DFT results

CaMgC4 [No. 8]; DFT-PBE; low-frequency dielectric constant: 14.1
high-temperature clinoenstatite (MgSiO3); DFT-PBEsol; low-frequency dielectric constant: 6.8 [expt.: MgSiO3 (phase not stated): static permittivity 6 (ceramic, at 1 MHz)]
YInScAlN4 [No. 8]; DFT-PBE; low-frequency dielectric constant: 12.6
rock-salt ZnO [No. 225]; DFT-PBEsol; low-frequency dielectric constant: 25.4 [expt.: ZnO (P63mc): static permittivity 9.26]
ordered BeSe0.5S0.5 [No. 115]; DFT-PBEsol; low-frequency dielectric constant: 7.6
SnF2 [No. 92]; DFT-PBE; low-frequency dielectric constant: 14.2
MgCd2Cl6 [No. 162]; PBE+D3(BJ); low-frequency dielectric constant: 6.6
ordered Hf0.5Zr0.25Ti0.25O2 [No. 3]; DFT-PBE; low-frequency dielectric constant: 23.0
ordered AlP0.5As0.5 [No. 31]; DFT-PBEsol (remark: doubtful); low-frequency dielectric constant: 11.1
ScInO3 [No. 155]; DFT-PBEsol; low-frequency dielectric constant: 16.4
Mg3ZnF8 [Immm]; DFT-PBEsol; low-frequency dielectric constant: 5.9
ordered Hf0.25Zr0.25Ti0.5O2 [No. 1]; DFT-PBE; low-frequency dielectric constant: 26.5
PbSiN2 [No. 156]; PBE+D3(BJ) (remark: doubtful); low-frequency dielectric constant: 12.0
hexagonal LaCl3; r²SCAN+D3(BJ)-ATM; low-frequency dielectric constant: 8.9 [expt.: static permittivity 9.56 (hexagonal, single crystal, along c, 82 K, IR reststrahlen reflection fit)]
Cu2InAlO4 [P-3m1]; DFT-PBEsol; low-frequency dielectric constant: 9.5
ordered PbZr0.5Ti0.5O3 [No. 99]; DFT-PBE; low-frequency dielectric constant: 78.8 [expt.: PbZr0.5Ti0.5O3 (tetragonal perovskite, mainly c-axis oriented, slight rhombohedral content, P4mm): static permittivity 250 (film, along c, 300 K, LCR meter)]
ordered Sc0.25Ga0.5Al0.25N [No. 8]; DFT-PBE; low-frequency dielectric constant: 52.7
CsTlO [No. 2]; DFT-r2SCAN; low-frequency dielectric constant: 10.9
Sc2GaIn3N6 [No. 12]; DFT-PBEsol; low-frequency dielectric constant: 50.9
Ga2PSb [I-42d]; DFT-PBEsol (remark: doubtful); low-frequency dielectric constant: 16.2
Li4SO [No. 123]; DFT-PBE; low-frequency dielectric constant: 13.4
tetragonal YPO4; DFT-PBEsol; low-frequency dielectric constant: 9.0 [expt.: static permittivity 8.1 (xenotime, natural mineral)]
LaScSi2O7 [No. 5]; DFT-PBE; low-frequency dielectric constant: 12.7
Mg3Zn2CdS3Se3 [No. 8]; DFT-PBE; low-frequency dielectric constant: 8.8